{"compound": "Bi4O7", "space_group": "P-1", "system": "-3% biaxial strain parallel to (100)", "method": "DD-r²SCANH", "calculated smallest direct gap [eV]": 2.679, "lab value": "unstrained Bi4O7 (P-1): band gap 1.82 eV (powder, UV-vis diffuse reflectance)"}
{"compound": "HfTiMnAu", "space_group": "P4mm", "system": "at the lattice parameters of HfTiMnNi", "method": "r2SCAN", "minimum optical phonon frequency ω_min at the Γ point (imaginary modes negative) [1/cm]": 124.3}
{"compound": "AgPdAu6", "space_group": "I4/mmm", "method": "r2SCAN", "remark": "doubtful", "DOS within ~0.2 eV of E_F [states/eV per atom]": 0.311}
{"compound": "Sr2RuGa", "space_group": "R3m", "system": "-0.75% biaxial strain parallel to (0001)", "method": "PBEsol", "DOS within ~0.2 eV of E_F [states/eV per atom]": 0.823, "average electron speed at the Fermi level [10⁵ m/s]": 3.555, "E_strained − E_unstrained [meV per atom]": 1.250, "average in-plane stress (tensile positive) [GPa]": -0.869}
{"compound": "Pd2PtAg", "space_group": "P4/mmm", "method": "SevenNet-0 (machine-learned potential)", "formation energy per atom [eV per atom]": -0.01}
{"compound": "NaGeCl3", "space_group": "R3c", "system": "+0.75% biaxial strain parallel to (0001)", "method": "PBEsol", "static dielectric constant κ": 7.4}
{"compound": "chalcopyrite ZnGeAs2", "space_group": "I-42d", "system": "-3% uniaxial strain along [100], other dimensions held", "method": "PBEsol", "E_strained − E_unstrained [meV per atom]": 6.777, "uniaxial stress (tension positive) [GPa]": -3.280}
{"compound": "BeHg7SSe7", "space_group": "P3m1", "method": "B3PW91", "calculated smallest direct gap [eV]": 0.367}
{"compound": "Ba5SSe4", "space_group": "Immm", "system": "+0.8% uniaxial strain along [010]", "method": "LDA", "calculated band gap [eV]": 2.00}
{"compound": "MgLaCo2P2", "space_group": "P-3m1", "method": "PBEsol+DMFT", "calculated band gap [eV]": 0.00}
{"compound": "Rb4Ta3NbO12", "space_group": "Im-3m", "method": "PBEsol", "polycrystalline Poisson's ratio ν (Hill average)": 0.230, "longitudinal wave velocity of the polycrystalline aggregate [km/s]": 7.046, "v_t (polycrystal) [km/s]": 4.172, "θ_D^el [K]": 584.6}
{"compound": "BaCaBiSbO6", "space_group": "R3", "method": "SOGGA11", "remark": "doubtful: it includes the strain energy of another functional's geometry", "formation energy per atom [eV per atom]": -1.61}
{"compound": "W4MoC4", "space_group": "I4/m", "method": "LDA", "remark": "doubtful: it includes the strain energy of another functional's geometry", "formation energy per atom [eV per atom]": 0.05}
{"compound": "CoB", "space_group": "P63/mmc", "method": "r2SCAN", "stiffness matrix element C13 [GPa]": 230.0, "stiffness matrix element C33 [GPa]": 415.2, "stiffness matrix element C44 [GPa]": 194.1, "polycrystalline Poisson's ratio ν (Hill average)": 0.285, "longitudinal wave velocity of the polycrystalline aggregate [km/s]": 8.341, "v_t (polycrystal) [km/s]": 4.573}
{"compound": "RbMgCuSe2", "space_group": "Cmme", "method": "PBEsol", "bulk elastic modulus [GPa]": 22}
{"compound": "Mg2CdZnO4", "space_group": "I-42m", "system": "+1.6% biaxial strain parallel to (001)", "method": "r2SCAN", "volume [Å³ per atom]": 12.9}
{"compound": "KLiSnS2", "space_group": "C2/m", "method": "LDA", "calculated band gap [eV]": 1.39}
{"compound": "MgCdO2", "space_group": "I-42d", "method": "HSE06", "calculated smallest direct gap [eV]": 2.663, "harmonic mean of the directional hole effective masses [m0]": 1.250}
{"compound": "Ga5PAs4", "space_group": "R3m", "method": "PET-OMAD-S+D3(BJ) (machine-learned potential)", "volume [Å³ per atom]": 21.5}
{"compound": "Heusler TiPd2Sn", "method": "r2SCAN", "formation energy per atom [eV per atom]": -0.62}
{"compound": "IrIn2", "space_group": "C2/m", "system": "+1.5% biaxial strain parallel to (001)", "method": "r2SCAN", "volume [Å³ per atom]": 20.5}
{"compound": "FeSi-type CrGe", "method": "PBEsol", "DOS within ~0.2 eV of E_F [states/eV per atom]": 0.977, "spin polarization P close to the Fermi level [%]": 28.12, "maximum local spin moment [μ_B]": 0.741}
{"compound": "Ti2PdAu", "space_group": "Fm-3m", "method": "TM", "volume [Å³ per atom]": 16.2}
{"compound": "Pt2AgS3", "space_group": "P-3m1", "method": "PBEsol", "bulk elastic modulus [GPa]": 76}